First-principles data

crystal, symmetry, system, method, remark, result, expt.
MnTiNbAu, Cmm2, -, PBEsol, -, volume 15.6 Å³ per atom, -
Sc4Au3In, R-3m, +2% biaxial strain in the (10-10) plane, PET-OMat-S (machine-learned potential), -, lowest optical phonon at the zone centre (negative if imaginary) 10.84 cm⁻¹, -
Ba4AsSe2I, P2/m, -, rev-vdW-DF2, -, volume 39.3 Å³ per atom, -
HfPd2Al, P63/mmc, -, LAK, -, volume 17.4 Å³ per atom, -
InAs, Cmc21, -, r2SCAN+D3(BJ), -, volume 28.1 Å³ per atom, InAs (F-43m): volume 27.79 Å³/atom (diffraction)
PbMnBr2I2, C2/m, -, r2SCAN+rVV10, doubtful, hole mass (harmonic mean over directions) 0.613 m_e, -
Ga4AlP2Bi3, R3m, -, SevenNet-0 (machine-learned potential), -, volume 27.6 Å³ per atom, -
ordered ZnSe0.5S0.5, R3m, -, PBEsol, -, lowest optical phonon at the zone centre (negative if imaginary) -81.24 cm⁻¹, -